Calculated properties

DFT-r2SCAN predicts that Fe7Ru2Si9 in P-3m1 has a volume of 10.7 Å³/atom.
DFT-r2SCAN gives ClI₅Lu₂ in F222 a volume of 54.1 Å³/atom.
When CaGa2O4 (P21/c) is measured, the volume is 13.29 Å³/atom (diffraction). DFT-r2SCAN predicts that monoclinic CaGa₂O₄ has a volume of 13.0 Å³/atom.
DFT-r2SCAN predicts that Ba₃KNb₂O₁₂Zr₂ in P4̄m2 has a volume of 14.1 Å³/atom.